Simulation summary

NbNiPt in C2/c by HSE06 => average volume per atom 14.3 A^3/atom
BaBiO2I in I4mm by r²SCAN => average volume per atom 24.8 A^3/atom; vs experimental value: BaBiO2I (Cmcm): volume = 24.69 Å³/atom (diffraction)
Mg2Sc2Cu in I4/mmm, uniaxially strained by -1.5% along [100] by LDA => average volume per atom 19.1 A^3/atom
Cd2SnGeP4 in I-4, (100)-plane biaxial strain: +2.4% by OFR2 => average volume per atom 24.2 A^3/atom
In4GaSb5 in Imm2, (001)-plane biaxial strain: +1.2% by r²SCAN => average volume per atom 34.3 A^3/atom
Pb2SnSTe2 in P3m1, at 6 GPa by r²SCAN => average volume per atom 28.0 A^3/atom
CaIrRh in Imma by MS-B86bl => average volume per atom 17.8 A^3/atom
NbWS2Te2 in P-6m2 by r²SCAN+rVV10 => average volume per atom 22.3 A^3/atom
Rb2FeRuO6 in R3m by r²SCAN => average volume per atom 14.6 A^3/atom
In2Ga3N4Sb in R3m by r²SCAN+SOC => average volume per atom 16.6 A^3/atom
SrTe in P63/mmc by PBEsol => average volume per atom 36.7 A^3/atom
Pb2ClF5 in I4mm by r²SCAN => average volume per atom 24.4 A^3/atom
BaPdBi2O6 in R3 by r²SCAN+D3(BJ)-ATM => average volume per atom 16.3 A^3/atom
MgNi2Al in P4/mmm, uniaxially strained by +0.75% along [110] by MACE-MPA-0 (machine-learned potential) => average volume per atom 13.0 A^3/atom
SnSi2Ge3 in Cm, (001)-plane biaxial strain: -1% by PET-OMAD-S (machine-learned potential) => average volume per atom 23.2 A^3/atom
half-Heusler TiIrAs by PBEsol => average volume per atom 16.9 A^3/atom
LaSc2H3At6 in Cm by LDA => average volume per atom 26.2 A^3/atom
Bi2OS2 in P4/nmm by r²SCAN+D3(BJ) => average volume per atom 21.7 A^3/atom
TaZrCN in R3m by PBEsol => average volume per atom 11.4 A^3/atom
alpha-SnS in Pnma, at 4.5 GPa by PBEsol => average volume per atom 21.4 A^3/atom; vs experimental value: SnS (Pnma) at ambient pressure: volume = 24.54 Å³/atom (diffraction)
27R-SiC in R3m, -1.6% biaxial strain in the (0001) plane by EDIP (force field) => average volume per atom 10.1 A^3/atom; vs experimental value: unstrained SiC (27-layer polytype, R3m): volume = 10.34 Å³/atom (diffraction)
BaO2 in Cmcm by HSE06 (remark: doubtful: it relaxed to a cell whose proportions differ from the given one's by over 8%) => average volume per atom 20.8 A^3/atom; vs experimental value: BaO2 (I4/mmm): volume = 16.33 Å³/atom (diffraction)
Pt2In2B in Immm by HSE06 => average volume per atom 16.6 A^3/atom
ZrTiSn2C4 in P3m1 by PET-OMat-S (machine-learned potential) => average volume per atom 15.8 A^3/atom